Simulation summary

B<sub>2</sub>O<sub>3</sub> (diboron trioxide) (P3<sub>2</sub>)
functional: PBEsol
average volume per atom: 7 Å³/atom
expt.: B2O3 (P3121): volume = 9.05 Å³/atom (diffraction)

Rb2CuTaS4 (Fddd)
functional: r²SCAN
average volume per atom: 29 Å³/atom
expt.: volume = 28.19 Å³/atom (diffraction)

NaCo(CO3)2 (P-3)
functional: r²SCAN
average volume per atom: 10 Å³/atom

K<sub>2</sub>Pd<sub>3</sub>Se<sub>4</sub> (Fddd)
functional: r²SCAN
average volume per atom: 26 Å³/atom

AgBiTe<sub>3</sub> (R3m)
functional: PBEsol
average volume per atom: 31 Å³/atom

Ra<sub>2</sub>NiPdH<sub>6</sub> (I4mm)
functional: r²SCAN
average volume per atom: 14 Å³/atom

InZrTaN4 (Ima2)
functional: r²SCAN
average volume per atom: 13 Å³/atom

SbI (antimony monoiodide) (C2/m)
functional: rev-vdW-DF2
average volume per atom: 38 Å³/atom

SrHF (strontium hydride fluoride) (P-62m)
functional: optB86b-vdW
average volume per atom: 15 Å³/atom

Ta<sub>3</sub>Ge (I-4)
functional: r²SCAN
average volume per atom: 17 Å³/atom

Nb<sub>3</sub>O<sub>7</sub>F (Cmmm)
functional: r²SCAN
average volume per atom: 14 Å³/atom

LaReH<sub>9</sub> (P-6m2)
functional: PBEsol
average volume per atom: 8 Å³/atom

Mg4Al3Ge4 (C2/m)
functional: PBEsol
average volume per atom: 19 Å³/atom

Ba<sub>3</sub>Ni<sub>4</sub>P<sub>4</sub>H<sub>2</sub> (I4/mmm)
functional: r²SCAN
average volume per atom: 18 Å³/atom

ScZrN<sub>2</sub> (I4<sub>1</sub>/amd)
functional: r²SCAN
average volume per atom: 12 Å³/atom

TaIr5PtSn (P4/mmm)
functional: r²SCAN
average volume per atom: 15 Å³/atom